Simulation summary

With revTPSS, we obtain for Pd(IO3)2 [Pbca] a formation energy from the elements of -0.24 eV per atom.
Calculations on MnPSe3 [R-3] with BEEF-vdW yield a spin magnetic moment of Mn of 4.34 μ_B. As measured, it has an ordered moment of 3.6 μB (for Mn, 1.5 K, neutron powder diffraction).
Calculations on scheelite-type WPbO₄ with r2SCANh yield an isotropic shear modulus of 27.0 GPa, a polycrystalline elastic modulus E of 72.5 GPa, a ν (polycrystalline) of 0.343, an elastic stiffness c11 of 116 GPa, an elastic stiffness c12 of 72.1 GPa and an elastic stiffness c13 of 54.9 GPa.
Calculations on Sb2O3 [Fd-3m] with SCAN yield an atomic volume of 17.8 Å³/atom. Experiment gives it a volume of 17.17 Å³/atom (diffraction).
With LAK, we obtain for Au₂V [No. 63] (remark: in its own antiferromagnetic order) a magnetic moment of 0.00 μ_B/atom.
With r2SCAN0, we obtain for η-Ni₃Ti [No. 194] an atomic volume of 11.1 Å³/atom. When it is measured, the volume is 11.67 Å³/atom (diffraction).
Calculations on Mn2SiO4 [Pnma] with HSEsol yield an isotropic shear modulus of 54.3 GPa, a polycrystalline elastic modulus E of 144 GPa, a ν (polycrystalline) of 0.323, an elastic stiffness c11 of 172 GPa, an elastic stiffness c12 of 96.9 GPa and an elastic stiffness c13 of 91.3 GPa. In the lab, Mn2SiO4 (Pnma) shows a shear modulus of 54 GPa (olivine, single crystal, 298 K, isotropic average) and a Poisson's ratio of 0.315 (300 K, isotropic aggregate average, from elastic constants).
Calculations on double perovskite WNiBa₂O₆ with HSE06+D3 (remark: in its own antiferromagnetic order) yield a magnetic moment of 0.00 μ_B/atom.
With r2SCAN, we obtain for CuBaSeF [No. 129] an atomic volume of 20.4 Å³/atom.
Calculations on cerussite (PbCO₃) with r2SCAN0 yield a calculated smallest direct gap of 5.79 eV. As measured, PbCO3 (Pnma) has a band gap of 4.4 eV.
With r2SCAN0, we obtain for cubic Gd₂O₃ a calculated smallest direct gap of 6.21 eV. In experiments on Gd2O3 (C2/m), the optical gap is 5.1 eV (roughly, at an unstated temperature, by electron energy-loss spectroscopy, on a thinned polycrystal).
With RPBE, we obtain for ZnHo₂BaO₅ [No. 62] an atomic volume of 14.4 Å³/atom. In experiments on it, the volume is 13.87 Å³/atom (diffraction).
Calculations on NaBO₂ [No. 167] (at the r²SCAN equilibrium geometry) with RPA yield a formation energy from the elements of -2.50 eV per atom. Experimentally, it has a formation enthalpy of -977 kJ/mol (298 K).
With r2SCAN+D3, we obtain for NaCl-type AgF (remark: without LO-TO splitting) a highest optical phonon frequency at Γ of 202 cm^-1. Measurements on it find a zone-centre TO phonon of 5.1 THz, or 170 cm⁻¹ (NaCl structure).
With HSEsol, we obtain for AuEuSb [No. 194] a magnetic moment of 2.33 μ_B/atom. In the lab, it shows a saturation moment per atom of 2.28 μB (single crystal, in a saturating field, along c, Isothermal magnetization at 2 K).
With BEEF-vdW, we obtain for AlPd₂ [No. 62] a formation energy from the elements of -0.79 eV per atom.
Calculations on hexagonal Ti₅Si₃ with vdW-DF-cx yield a formation energy from the elements of -0.81 eV per atom. Experimentally, it has a formation enthalpy of -577.8 kJ/mol (hexagonal).
Calculations on scheelite-type MoCaO₄ with r2SCAN+rVV10 yield an atomic volume of 12.8 Å³/atom. In experiments on it, the volume is 12.99 Å³/atom (298 K, diffraction).
Calculations on Ba2YCu4O8 [Cmmm] with PBE yield an isotropic shear modulus of 38.1 GPa, a polycrystalline elastic modulus E of 102 GPa, a ν (polycrystalline) of 0.334, an elastic stiffness c11 of 243 GPa, an elastic stiffness c12 of 72.3 GPa and an elastic stiffness c13 of 102 GPa.
Calculations on zircon VLuO₄ with r2SCAN0 yield a formation energy from the elements of -3.30 eV per atom.
Calculations on Cs2AgVS4 [Fddd] (on the r2SCAN+rVV10 structure) with evGW0 yield a calculated smallest direct gap of 3.47 eV.
Calculations on C15 Fe₂Zr [No. 227] with r2SCAN yield a magnetic moment of 1.19 μ_B/atom. In experiments on it, the net moment is 1.05 μB/atom (at 4.2 K).
Calculations on Zn₂MoO₇Se [No. 4] with r2SCANh yield a lattice parameter a of 5.138 Å, a cell length b of 8.302 Å, a c-axis lattice parameter of 7.223 Å and a lattice parameter β of 98.71 deg.
Calculations on tetragonal zircon VBiO₄ with PBE+D3 yield a calculated E_gap of 2.59 eV.
With AM05, we obtain for Cs2Sb [Pnma] (remark: it relaxed far from the starting structure) a calculated smallest direct gap of 0.20 eV.
Calculations on B2 RhGd with BLYP yield a formation energy from the elements of -0.90 eV per atom. As measured, RhGd (Pm-3m) has a formation enthalpy of -144.8 kJ/mol (powder, direct synthesis calorimetry).
With PBEsol, we obtain for hcp Dy a B_0 of 42 GPa. Experimentally, it has a bulk modulus of 41 GPa (293 K, adiabatic).
With SCAN, we obtain for chalcopyrite ZnGeP₂ a lattice parameter a of 5.433 Å and a c-axis lattice parameter of 10.713 Å. Experimentally, it has a = 5.465 Å.
Calculations on ZrSeS [No. 156] with MS2 yield a calculated E_gap of 0.89 eV. Measurements on ZrSeS (alloy, P-3m1) find a band gap of 1.32 eV (optical absorption).
With HSE06+D3, we obtain for wurtzite InN [P63mc] a B_0 of 153 GPa. When InN (P63mc) is measured, the bulk modulus is 126 GPa (wurtzite).
With HSE06, we obtain for Al₄CaO₇ [No. 15] a formation energy from the elements of -3.17 eV per atom. In the lab, Al4CaO7 (C2/c) shows a formation enthalpy of -4023.8 kJ/mol (298 K).
With HSE06, we obtain for Nb₂Mn₄O₉ [No. 165] a high-frequency dielectric constant of 4.57.